DFT-HSE06 predicts that Pb2SnTiO6 (P4/mmm) has a calculated E$_{g}$ of 3.39 eV.
DFT-r2SCAN gives ZrTiCo2P2 (P-4m2) (remark: doubtful) a conduction-band effective mass of 1.79 m_0.
DFT-r2SCAN predicts that MoZrBa$_{2}$O$_{6}$ (#225) has a DOS within ~0.2 eV of E$_{F}$ of 0.315 states/eV per atom and a spin polarisation near the Fermi level of 99.93 %.
PET-MAD-S 1.6 (machine-learned potential) gives GaCuSTe (#38) a volume per atom of 23.0 Å³ per atom.
HSE06@PBE predicts that Zn3In2S6 (P3m1) (+2.4% biaxial strain in the (0001) plane) has a calculated E$_{g}$ of 1.29 eV. Experiment gives unstrained Zn3In2S6 (P3m1) a band gap of 2.8 eV (optical absorption).
DFT-PBE predicts that Hf3NbO8 (P-4m2) (-1% biaxial strain in the (001) plane) (remark: doubtful: the average over energy may be far from the value at the Fermi level itself, and can even change the other way) has a DOS within ~0.4 eV of E$_{F}$ of 0.264 states/eV per atom.
DFT (LDA) gives GeSi$_{3}$C$_{3}$Sn (#6) (P = 10 GPa) a largest C–ligand distance in the first coordination shell of 1.905 Å and a relative volume change of -5.795 %.
rVV10 predicts that sanmartinite (WZnO$_{4}$) has an a-axis length of 4.724 Å, a unit-cell parameter b of 5.812 Å, a c-axis length of 4.984 Å, a ρ$_{calc}$ of 7.603 g/cc, an average nearest-neighbor distance ⟨d$_{NN}$⟩ of 1.891 Å and a conventional unit-cell parameter β of 90.53 °. Experiment gives it a = 4.68, b = 5.712, c = 4.933 Å (wolframite, powder x-ray diffraction, on the paper's own axes) and a density of 7.872 g/cm³ (sanmartinite (wolframite type), 298 K, X-ray density, X-ray diffraction).
DFT-PBEsol predicts that ZnPb$_{2}$I$_{6}$ (#156) (same cell size and shape as Pb$_{2}$CdI$_{6}$) has a calculated E$_{g}$ of 1.50 eV.
DFT-PBE predicts that FeSi-type OsSi (+2% (111) biaxial strain, out-of-plane dimension fixed) has a strain energy of 16.85 meV atom⁻¹ and a mean biaxial stress (tension positive) of 9.421 GPa.
SevenNet-0 (machine-learned potential) gives PbSiF$_{6}$ (#148) a volume per atom of 15.7 Å³ per atom.
r2SCAN+D3(BJ) gives wurtzite MgO (#186) ((10$\bar{1}$0) in-plane biaxial strain of +2%) a volume per atom of 11.8 Å³ per atom. Experiment gives unstrained MgO (Fm-3m) a volume of 9.34 Å³/atom (diffraction).
rVV10 gives ZrMoSe4 (P2/m) a total magnetic moment per atom of 0.10 Bohr magnetons per atom.
PBE+D3 predicts that Sb3AsSe3 (R3m) (-1.2% uniaxial strain along [1-100]) (remark: doubtful) has a hole effective mass m$_{h}$* harmonically averaged over directions of 0.700 m_0.
DFT-PBE predicts that MnNd$_{2}$O$_{4}$ (#139) has a volume per atom of 13.8 Å³ per atom.
PW91 gives α-Co (#194) ((0001) in-plane biaxial strain of -0.8%) (remark: doubtful) a ⟨v$_{F}$⟩ of 3.356 10⁵ m/s.
DFT-PBEsol predicts that CaSr (#221) has a heat of formation of 0.02 eV atom⁻¹.
PET-OMAD-S (machine-learned potential) predicts that PdPtTe$_{4}$ (#14) (under uniaxial strain of +2.4% in the [001] direction, other dimensions fixed) has a strain energy of 4.665 meV atom⁻¹ and an axial stress under uniaxial loading (tensile positive) of 2.543 GPa.
DFT-PBE predicts that hcp Pb (#194) (remark: without LO-TO splitting) has a highest Γ-point phonon frequency of 64 1/cm.
DFT-PBEsol gives tetragonal RuSrO$_{3}$ (#140) ((001) in-plane biaxial strain of -0.5%) a DOS within ~0.2 eV of E$_{F}$ of 0.537 states/eV per atom, a spin polarisation near the Fermi level of -17.21 %, a maximum site-projected spin moment of 0.845 μB, a strain energy of 0.564 meV atom⁻¹ and a mean biaxial stress (tension positive) of -1.532 GPa. Measurements on RuSrO3 (Pnma) find an ordered moment of 1.4 μB (for Ru, at a low temperature, by neutron diffraction, on a powder).
DFT-PBE gives ScY$_{2}$AsN$_{4}$ (#25) a volume per atom of 15.6 Å³ per atom.
DFT-PBEsol gives Cs2LaTa2O8 (P4/mmm) (remark: doubtful: it includes the strain energy of another functional's geometry) a heat of formation of -2.60 eV atom⁻¹.
DFT-r2SCAN gives VNbC2 (P-6m2) (at 10 GPa) (remark: doubtful: the cells may be in different spin or electronic states, so their differences needn't come from the stated change) a total magnetic moment per atom of 0.23 Bohr magnetons per atom.
PET-OMat-S (machine-learned potential) gives AlScN$_{2}$ (#33) a volume per atom of 12.4 Å³ per atom.
DFT-PBE predicts that IrO2 (P42/mnm) has a DOS within ~0.2 eV of E$_{F}$ of 0.510 states/eV per atom.
PBEsol+D3 gives wurtzite MgTe a volume per atom of 33.0 Å³ per atom. When it is measured, the volume is 33.00 Å³/atom (diffraction).
DFT-PBEsol gives CoNiGeSi (P21) (-1% biaxial strain in the (001) plane) a DOS within ~0.2 eV of E$_{F}$ of 0.432 states/eV per atom, a strain energy of 2.102 meV atom⁻¹ and a mean biaxial stress (tension positive) of -2.795 GPa.
DFT-r2SCAN predicts that neighborite (MgNaF$_{3}$) ((001) in-plane biaxial strain of +1.5%) has an ε(0) of 7.0.
optB86b-vdW predicts that AlCuCoHf (#25) (same cell size and shape as TiCoCuAl) has a DOS within ~0.2 eV of E$_{F}$ of 0.591 states/eV per atom and a ⟨v$_{F}$⟩ of 4.178 10⁵ m/s.
PET-OMat-S (machine-learned potential) predicts that InZnCuSb$_{2}$ (#47) (P = 1.5 GPa) has a volume per atom of 23.0 Å³ per atom.
PET-MAD-S 1.6 (machine-learned potential) predicts that wurtzite InP (#186) (P = 1 GPa) (remark: without LO-TO splitting) has a highest Γ-point phonon frequency of 329 1/cm. Experimentally, InP (zinc blende (B3), F-43m) at ambient pressure has a highest zone-centre phonon of 306.9 cm⁻¹ (confocal micro-Raman).
DFT (LDA) predicts that beta-quartz GeO2 (P6222) has a volume per atom of 16.1 Å³ per atom. Measurements on GeO2 (P42/mnm) find a volume of 9.20 Å³/atom (diffraction).